We ran DFT (r2SCAN) on BaIn$_{3}$Sn$_{2}$ [C2/m, no. 12] and found that its E$_{form}$ is -0.38 eV per atom.
We ran r2SCAN+rVV10 on CsRb$_{2}$KCl$_{4}$ [P2/m, no. 10] and found that its E$_{form}$ is -2.27 eV per atom.
When Th$_{9}$PuO$_{20}$ [P-1, no. 2] is calculated with r2SCAN+U, the E$_{form}$ is -4.22 eV per atom.
When K$_{2}$InNpCl$_{6}$ [C2/m, no. 12] is calculated with r2SCAN+U, the E$_{form}$ is -2.03 eV per atom.
When BaSeO$_{3}$ [P2$_{1}$/m, no. 11] is calculated with DFT (r2SCAN), the E$_{form}$ is -2.06 eV per atom. As measured, it has a formation enthalpy of -1041 kJ/mol.
We ran DFT (r2SCAN) on Rh$_{2}$PtSn [P4/mmm, no. 123] and found that its E$_{form}$ is -0.33 eV per atom.
We ran r2SCAN+rVV10 on C14H17N3O5 [P-1] and found that its E$_{form}$ is -0.34 eV per atom.
When Mn$_{2}$Rh$_{3}$Ir$_{3}$ [Pmmm, no. 47] is calculated with DFT (r2SCAN), the E$_{form}$ is -0.23 eV per atom.